Calculated properties

In experiments on Cu3VS4 (P-43m), the volume is 19.59 Å³/atom (diffraction). Calculations on sulvanite Cu3VS4 in P-43m with r²SCANh yield a volume of 20 Å³/atom. Measurements on Co3Y (R-3m) find an ordered moment of 0.4 μB (single crystal, for Co, polarised neutron diffraction) and a saturation moment per atom of 0.3125 μB (polycrystal, 4.2 K, magnetisation isotherms to 10 T). Calculations on Co3Y in Cmcm, no. 63 with r²SCAN yield a largest atomic moment of 1.87 μB, a magnetisation of 0.83 T and a size of the spin polarisation at Fermi level of 36 %. Calculations on Au3Hf in Pmmn, no. 59 with r²SCAN yield a volume of 18 Å³/atom. With first-order quasi-harmonic phonons in HSE06 (with r²SCAN's k-mesh correction), we obtain for Ba2HBr2F in P4/nmm, no. 129 a share of the positive part of the expansion at 300 K that modes with a negative Grüneisen parameter cancel, by HSE06 of 0.00 %, a thermal expansion along a at 300 K by HSE06 of 26.4 10⁻⁶/K, a thermal expansion along b at 300 K by HSE06 of 26.4 10⁻⁶/K, a thermal expansion along c at 300 K by HSE06 of 22.4 10⁻⁶/K, a lowest thermal expansion in any direction at 300 K by HSE06 of 22.4 10⁻⁶/K and a highest thermal expansion in any direction at 300 K by HSE06 of 26.4 10⁻⁶/K.